DFT (PBE) gives MgMnSe2 (I41/amd) an effective mass of electrons of 0.27 m₀.
mBJ gives Zn2As2O7 (C2/m) a theoretical bandgap energy of 3.78 eV.
PBE+D3(BJ) predicts that MoVS₄ (P6̄m2) (-3.6% equibiaxial strain in (0001)) has a (0001) out-of-plane strain of 1.417 %.
rigid-ion Morse (force field) gives cubic perovskite BaZrO₃ (-2% equibiaxial strain in (111)) a volume per atom of 14.4 Å^3/atom. Experiment gives unstrained BaZrO3 (Pm-3m) a volume of 14.73 Å³/atom (diffraction).
DFT (PBE) predicts that LuGaO₃ (P3m1) (-1.2% equibiaxial strain in (0001)) has a theoretical E_g (direct) of 1.161 eV.
DFT (PBEsol) predicts that Pt₃Cd₃Ga₂ (Pmm2) (pressurized to 4 GPa) has a lattice parameter a of 4.353 Å, a b-axis lattice constant of 5.702 Å, a cell length c of 5.188 Å, a crystal density of 13.69 g/cm3, a mean NN distance of 2.734 Å and a shortest Cd nearest-neighbour distance of 2.752 Å.
PBE+D4 predicts that Li2CdSiTe4 (I-4) has a volume per atom of 29.8 Å^3/atom.
DFT (PBEsol) predicts that a sheet of GeMoTe3 has an electron affinity (EA) of 4.60 eV.
GW (G₀W₀@PBE) predicts that ordered W₀.₅Mo₀.₅SSe (Pm) has a theoretical E_g (direct) of 1.791 eV. In experiments on W0.5Mo0.5SSe (alloy, P63/mmc), the optical gap is 1.74 eV (nanostructure, UV-Vis absorbance).
PBE+D3(BJ) predicts that ordered WSe₀.₅Te₁.₅ (P3m1) (-0.8% equibiaxial strain in (0001)) (remark: doubtful) has a static dielectric constant of 17.0.
RPBE predicts that Au₃In₃N₂Sb₂ (P4mm) has a density of states N(E) averaged over approximately E_F ± 0.2 eV of 0.462 states/eV per atom.
revPBE predicts that Au4NiIn2Sn (Pmm2) (remark: doubtful: the k-mesh, or the interpolation on it, may be too coarse) has a density of states N(E) averaged over approximately E_F ± 0.2 eV of 0.446 states/eV per atom.